DFT results

Ag3CuBr8 (No. 166) by DFT-LDA => near-Fermi-level density of states (DOS, window half-width ≈ 0.4 eV) 0.792 states/eV per atom
NbAs2 (niobium diarsenide) (No. 12), +2.4% biaxial strain parallel to (001), zero out-of-plane strain by r2SCAN meta-GGA => average nearest-neighbour interatomic distance 2.653 Å, shortest Nb nearest-neighbour distance 2.698 Å, longest Nb–neighbour distance in the first coordination sphere 3.497 Å
Ag5Zn3 (No. 10) by HSE03 => near-Fermi-level density of states (DOS, window half-width ≈ 0.2 eV) 0.237 states/eV per atom
C28H32CdO9 (No. 5), under 1.5 GPa pressure by mBEEF => electron band mass 3.06 m_0
AgAl4 (No. 166), uniaxial strain ∥ [1-100]: -1.2% by HISS => calculated band gap E_g 0.00 eV
TaWCN (No. 156) by revTPSS => near-Fermi-level density of states (DOS, window half-width ≈ 0.2 eV) 0.383 states/eV per atom
C6H6N2O5 (No. 14), under 2 GPa pressure by rVV10 => volume per atom 9.0 Å^3/atom [experimental value: C6H6N2O5 (P21/c) at ambient pressure: volume = 10.14 Å³/atom (150 K, diffraction)]
LaFeSi3 (I4mm) by MACE-MPA-0 (machine-learned potential) => heat of formation -0.61 eV/atom